Pb5Se4Te (space group R-3m), +1% biaxial strain in the (0001) plane / GGA-PBEsol (remark: without LO-TO splitting) / top optical phonon 142 cm⁻¹
Sn3Si7 (space group I-4m2, tetragonal), uniaxial [110] strain of +3%, laterally clamped / r²SCAN (remark: without LO-TO splitting) / top optical phonon 447 cm⁻¹
calcium hafnate (CaHfO3) (space group Imma, orthorhombic) / GGA-PBEsol (remark: without LO-TO splitting) / top optical phonon 812 cm⁻¹
ZrHfS3Te (space group Cm, monoclinic), (100) in-plane biaxial strain of -1.5% / r2SCAN+D3(BJ) (remark: without LO-TO splitting) / top optical phonon 320 cm⁻¹
silicon carbide (SiC) (space group Cmmm, orthorhombic), P = 9 GPa / LDA (remark: doubtful: the k-mesh, or the interpolation on it, may be too coarse; without LO-TO splitting) / top optical phonon 1471 cm⁻¹ [lab value: SiC (3-layer polytype, F-43m) at ambient pressure: highest zone-centre phonon = 795 cm⁻¹ (Raman)]
Ti2MoRu (space group Fm-3m) / GGA-PBEsol (remark: without LO-TO splitting) / top optical phonon 273 cm⁻¹
Ti2Nb2C3 (space group R3m, rhombohedral) / PET-OMAD-S (machine-learned potential) (remark: without LO-TO splitting) / top optical phonon 706 cm⁻¹
Al2ZnMgSr (space group I-4m2, tetragonal) / MACE-MPA-0 (machine-learned potential) (remark: without LO-TO splitting) / top optical phonon 293 cm⁻¹
TaSi2C3 (space group P3m1, trigonal) / GGA-PBEsol (remark: without LO-TO splitting) / top optical phonon 785 cm⁻¹
magnesium indium selenide (MgIn2Se4) (space group R-3m, rhombohedral) / rVV10 (remark: without LO-TO splitting) / top optical phonon 250 cm⁻¹
InB4NAs4 (space group R3m, rhombohedral), (10-10) in-plane biaxial strain of -2.4% / MACE-MPA-0 (machine-learned potential) (remark: without LO-TO splitting) / top optical phonon 657 cm⁻¹
ZnSc2SiO6 (space group R3, rhombohedral) / rigid-ion Morse (force field) (remark: without LO-TO splitting) / top optical phonon 823 cm⁻¹